{"compound": "ordered Mg0.5Zn0.5O", "space_group": "No. 31", "method": "MACE-MPA-0 (machine-learned potential)", "remark": "without LO-TO splitting", "top zone-centre optical mode [cm⁻¹]": 519}
{"compound": "In3Ga4AlAs8", "space_group": "No. 6", "system": "-2% biaxial strain in the (001) plane", "method": "GGA-PBE", "E(ε) − E(0) [meV/atom]": 7.883, "average of the two in-plane principal stresses (tension taken as positive) [GPa]": -2.411}
{"compound": "NbReGe2Si2", "space_group": "Cm", "system": "-0.5% biaxial strain in the (001) plane", "method": "GGA-PBE", "density of states within about 0.2 eV of the Fermi energy [states/eV per atom]": 0.232}
{"compound": "Hf5ZrN6", "space_group": "P2/m", "system": "+1% biaxial strain in the (001) plane", "method": "GGA-PBE", "density of states within about 0.4 eV of the Fermi energy [states/eV per atom]": 0.286}
{"compound": "HgCd3S3Se", "space_group": "No. 156", "method": "HSE", "calculated bandgap [eV]": 1.27}
{"compound": "Sc2FeAl3", "space_group": "No. 166", "method": "optB88-vdW", "remark": "doubtful: it includes the strain energy of another functional's geometry", "ΔHf [eV atom⁻¹]": -0.48}
{"compound": "LuN", "space_group": "Fm-3m", "method": "PET-OMAD-S (machine-learned potential)", "longitudinal acoustic velocity (polycrystalline average) [km s⁻¹]": 5.269, "S-wave velocity of the polycrystalline material [km s⁻¹]": 3.386, "elastic Debye temperature θD [K]": 474.7}
{"compound": "Ti2NbMoS8", "space_group": "P3m1", "method": "PBE+D3(BJ)", "density of states within about 0.4 eV of the Fermi energy [states/eV per atom]": 0.385}
{"compound": "TaWTe8", "space_group": "No. 89", "method": "r²SCAN", "density of states within about 0.2 eV of the Fermi energy [states/eV per atom]": 0.301}
{"compound": "Hf2ZrSiO8", "space_group": "No. 3", "method": "GGA-PBE", "ΔHf [eV atom⁻¹]": -3.17}
{"compound": "Zr5CuSn3", "space_group": "No. 193", "system": "+1.5% uniaxial strain along [0001]", "method": "r²SCAN", "unit-cell parameter a [Å]": 8.623, "c [Å]": 5.966, "density [g cm⁻³]": 7.570, "mean nearest-neighbour distance [Å]": 2.847, "shortest center-to-vertex distance in the Zr coordination polyhedron [Å]": 2.701, "maximum first-shell bond length around zirconium [Å]": 3.175, "measured": "unstrained Zr5CuSn3 (P63/mcm): a = 8.6, c = 5.868 Å (X-ray diffraction)"}
{"compound": "Ti2MoIr", "space_group": "No. 225", "method": "GGA-PBEsol", "volume per atom [Å³ per atom]": 14.7}
{"compound": "Mg6LuSc", "space_group": "P-6m2", "system": "+5.4% shear strain between [11-20] and [0001]", "method": "GGA-PBEsol", "density of states within about 0.2 eV of the Fermi energy [states/eV per atom]": 0.856, "E(ε) − E(0) [meV/atom]": 3.635, "shear stress component [GPa]": 0.989}
{"compound": "Zn3S2Se", "space_group": "P3m1", "system": "-2.4% biaxial strain in the (11-20) plane", "method": "GLLB-SC", "calculated bandgap [eV]": 2.61}
{"compound": "lisitsynite (KBSi2O6)", "system": "-1.5% uniaxial strain along [001]", "method": "GGA-PBEsol", "volume per atom [Å³ per atom]": 12.2, "measured": "unstrained KBSi2O6 (P212121): volume 12.23 Å³/atom (diffraction)"}
{"compound": "Bi6Te5Se", "space_group": "No. 156", "method": "PET-OMAD-S+D3(BJ) (machine-learned potential)", "bulk modulus B [GPa]": 44}